hexagonal Nb₄InC₂Te (P-6m2, no. 187) by SevenNet-l3i5 (machine-learned potential) → bulk modulus B 136 GPa
orthorhombic Ti₂VSi₃ (Amm2, no. 38), (100)-plane biaxial strain: +1.6%, cell clamped out of plane by DFT-r2SCAN (remark: without LO-TO splitting) → top zone-centre optical mode 397 cm⁻¹
orthorhombic NaZnCl₃ (Cmc2₁, no. 36) by HSE06+D3(BJ) → computed band gap 5.6 eV
triclinic ordered SiSbTe₀.₅Se₂.₅ (P1, no. 1) by DFT-r2SCAN (remark: doubtful: it includes the strain energy of another functional's geometry) → mixing energy relative to SiSbTe₃ and SiSbSe₃ in the R-3 structure 3.153 meV/atom
cubic Mg₂NiPd (Fm-3m, no. 225) by DFT-r2SCAN → volume 15 Å^3/atom
tetragonal ordered Sn₀.₁Ge₀.₃Si₀.₆ (I-4m2, no. 119), -3% [110] uniaxial strain by DFT-PBEsol (remark: without LO-TO splitting) → top zone-centre optical mode 472 cm⁻¹
dhcp Cu by r2SCAN+rVV10 → volume 11 Å^3/atom; vs measured: Cu (Fm-3m): volume = 11.81 Å³/atom (diffraction)
cubic BaPt₄Al (F-43m, no. 216) by LDA (VWN) → electronic density of states near the Fermi level (within about 0.2 eV) 0.322 states/eV per atom
orthorhombic VAl (Cmmm, no. 65) by DFT (LDA) → electronic density of states near the Fermi level (within about 0.2 eV) 0.664 states/eV per atom, ⟨vF⟩ 3.631 10⁵ m/s
coloradoite (HgTe), -4.5% (001) biaxial strain by MACE-MPA-0 (machine-learned potential) → energy relative to the unstrained structure 18.68 meV/atom, avg. in-plane stress (+ = tension) -1.787 GPa
PdNi2Al (P4/mmm), -1.5% uniaxial strain along [001] by HISS (remark: doubtful: it relaxed to a cell whose proportions differ from the given one's by over 8%) → magnetic moment per atom 0.3 μB/atom
tetragonal TaPt₈ (I4/mmm, no. 139), +0.8% [100] uniaxial strain by vdW-DF2 → electronic density of states near the Fermi level (within about 0.2 eV) 1.016 states/eV per atom, energy relative to the unstrained structure 0.400 meV/atom, axial stress under uniaxial loading (tensile positive) 0.993 GPa
trigonal PdPt₃S₈ (P-3m1, no. 164) by r2SCAN+rVV10 (remark: doubtful: it includes the strain energy of another functional's geometry) → mixing energy relative to PdS₂ and PtS₂ in the P-3m1 structure 0.732 meV/atom
cubic CoPtSi (F-43m, no. 216), at the lattice parameters of IrPtSi by revTPSS → magnetic moment per atom 0.0 μB/atom
trigonal BaScAu₂Ga₂ (P-3m1, no. 164) by DFT-r2SCAN → frequency of the lowest Γ-point optical mode (negative values denote imaginary frequencies) 58.37 cm⁻¹
tetragonal Ag₃PS₄ (I-42m, no. 121) by r2SCAN+D4 → computed direct gap Eg,dir 1.702 eV; vs measured: Ag3PS4 (Pmn21): band gap = 2.43 eV (powder, diffuse reflectance)